{"compound": "NbMo5", "space_group": "Cmmm", "method": "GGA-PBEsol", "mean atomic volume [A^3/atom]": 15.6}
{"compound": "WRu2", "space_group": "P-1, No. 2", "method": "GGA-PBEsol", "mean atomic volume [A^3/atom]": 14.3}
{"compound": "Ba6NaCd2In3", "space_group": "Immm, No. 71", "system": "+2% biaxial strain in the (010) plane", "method": "HISS+SOC", "mean atomic volume [A^3/atom]": 40.7}
{"compound": "Ti3MoRh2", "space_group": "P4/mmm, No. 123", "method": "SG4", "mean atomic volume [A^3/atom]": 14.8}
{"compound": "SrAgIn2", "space_group": "R3m, No. 160", "method": "WC", "mean atomic volume [A^3/atom]": 27.7}
{"compound": "Ir3Zn", "space_group": "Cmmm, No. 65", "method": "HSE12", "mean atomic volume [A^3/atom]": 13.9}
{"compound": "GeSb2S4", "space_group": "R-3m, No. 166", "method": "rVV10", "mean atomic volume [A^3/atom]": 24.0}
{"compound": "KNaMg2As2", "space_group": "P4mm, No. 99", "method": "r2SCAN+D4", "mean atomic volume [A^3/atom]": 24.8}
{"compound": "rock-salt barium monoxide", "space_group": "Fm-3m, No. 225", "system": "at 2 GPa", "method": "PET-OMat-S (machine-learned potential)", "mean atomic volume [A^3/atom]": 21.5}
{"compound": "PbTiO3", "space_group": "C2/m", "experiment": "PbTiO3 (P4mm): volume = 12.67 Å³/atom (158 K, diffraction)", "method": "GGA-PBEsol", "mean atomic volume [A^3/atom]": 13.6}
{"compound": "Fr2NaAlF6", "space_group": "Fm-3m, No. 225", "method": "HSE", "mean atomic volume [A^3/atom]": 17.2}
{"compound": "InBiO4", "space_group": "Cmmm, No. 65", "system": "-1.5% biaxial strain in the (001) plane", "method": "HISS", "mean atomic volume [A^3/atom]": 12.6}
{"compound": "Zn2Cd3SSe4", "space_group": "Imm2, No. 44", "method": "HSE", "mean atomic volume [A^3/atom]": 25.8}
{"compound": "BaSnTe2", "space_group": "R-3m, No. 166", "method": "GGA-PBEsol", "mean atomic volume [A^3/atom]": 36.6}
{"compound": "NaMgBi", "space_group": "F-43m, No. 216", "method": "GGA-PBEsol", "mean atomic volume [A^3/atom]": 29.4}
{"compound": "PbCl4 (lead(IV) chloride)", "space_group": "C2/c, No. 15", "system": "at 1.5 GPa", "experiment": "PbCl4 (C2/c) at ambient pressure: volume = 30.40 Å³/atom (150 K, diffraction)", "method": "rVV10", "mean atomic volume [A^3/atom]": 26.7}
{"compound": "BeZnSe2", "space_group": "P-4m2, No. 115", "method": "PET-OMAD-S (machine-learned potential)", "mean atomic volume [A^3/atom]": 19.5}
{"compound": "Cd3HgS2Se2", "space_group": "R3m, No. 160", "method": "HSE", "mean atomic volume [A^3/atom]": 27.3}
{"compound": "InAlSb2", "space_group": "P3m1, No. 156", "method": "SCAN", "mean atomic volume [A^3/atom]": 31.9}
{"compound": "YAlP2", "space_group": "P3m1, No. 156", "method": "GGA-PBEsol", "mean atomic volume [A^3/atom]": 25.1}
{"compound": "IrSnTe", "space_group": "P21/c, No. 14", "method": "HISS+SOC", "mean atomic volume [A^3/atom]": 22.0}
{"compound": "CdMg3Te4", "space_group": "R3m", "method": "BEEF-vdW", "mean atomic volume [A^3/atom]": 35.4}
{"compound": "Cr2FeAl", "space_group": "Pmmm, No. 47", "system": "-2.4% biaxial strain in the (001) plane", "method": "SCAN+rVV10", "remark": "doubtful", "mean atomic volume [A^3/atom]": 12.0}
{"compound": "SnPbGe7Si", "space_group": "Cm, No. 8", "method": "r2SCAN+SOC", "mean atomic volume [A^3/atom]": 25.2}